Computed values

[PET-OMAD-S+D3(BJ) (machine-learned potential)] C6H4N2O4 (space group #14), at 3 GPa: volume = 8.7 Å³/atom; vs measured: C6H4N2O4 (P21/c) at ambient pressure: volume 10.37 Å³/atom (90 K, diffraction)